DFT results

At the PET-OMAD-S (machine-learned potential) level, AlB2-type HfB2 (space group P6/mmm) (+2% uniaxial strain along [1-100]) shows a volume of 9.9 A^3/atom. When unstrained HfB2 (P6/mmm) is measured, the volume is 9.90 Å³/atom (diffraction).